Simulation summary

With a Pourbaix diagram (r²SCAN, with tabulated energies of ions and oxides), we obtain for SnSi$_{31}$O$_{64}$ (C2, #5) (pH: 7) a driving force to decompose in water at pH 7 and 1.23 V of 0.06 eV per atom, a share of its atoms other than O and H that dissolve or leave as gas at pH 7 and 1.23 V of 97 % and a volume of the solids with oxygen that it turns into at pH 7 and 1.23 V, over its own of 0.0.